Simulation summary

According to r2SCAN meta-GGA, hexagonal ThRu3B2(10-11) in #191 has a surface energy σ of 2.1 J/m^2. According to r2SCAN meta-GGA, tetragonal MnAs (manganese monoarsenide) in #139 has an atomic volume of 23 Å^3/atom. Experiment gives MnAs (Pnma) a volume of 16.73 Å³/atom (diffraction). At the HSE06 hybrid DFT level, rhombohedral Fr2CsTe2 in #166 shows a calculated direct band gap of 2.10 eV. At the r2SCAN meta-GGA level, LuMgRhSn in F-43m shows an atomic volume of 19 Å^3/atom.